Computed values

| Compound | Symmetry | Case | experiment | Method | Remark | Result |
|---|---|---|---|---|---|---|
| Sn$_4$CaSe$_5$ | R$\bar{3}$m, No. 166 | - | - | r2SCAN | - | V/N 27.3 Å3/atom |
| CISb | Pmmn, No. 59 | - | - | r²SCAN+D3(BJ) | - | calculated bandgap energy 1.34 eV |
| hexagonal Ge$_2$Bi$_2$Te$_5$ | P$\bar{3}$m1, No. 164 | -1.6% biaxial strain in the (0001) plane | - | LDA | - | V/N 29.3 Å3/atom |
| CuAu$_3$Re | C2/c, No. 15 | -1% biaxial strain in the (100) plane | - | HSE06 | - | net spin moment 0.52 μ_B/atom |
| Cu$_3$Ti | Pm$\bar{3}$m, No. 221 | - | - | optB88-vdW | - | electronic density of states near the Fermi level (within about 0.2 eV) 1.405 states/eV per atom; Fermi-surface average of v$_F$ 2.356 10⁵ m/s; spin polarisation of the electronic states near the Fermi level 34.96 %; single-crystal elastic constant C12 127.1 GPa; single-crystal elastic constant C44 53.37 GPa; highest spin moment of any atom 0.888 Bohr magnetons |
| Ca$_4$Se$_3$ | R$\bar{3}$m, No. 166 | +0.5% biaxial strain in the (11-20) plane | - | r2SCAN | - | V/N 29.3 Å3/atom |
| PbPd$_6$Sb | P4/mmm, No. 123 | - | - | HSE06 | doubtful: it includes the strain energy of another functional's geometry | E$_{form}$ -0.53 eV per atom |
| PbO2 | I41/amd | +2% biaxial strain in the (100) plane | unstrained PbO2 (P42/mnm): volume 13.88 Å³/atom (diffraction) | PBEsol | - | V/N 16.5 Å3/atom |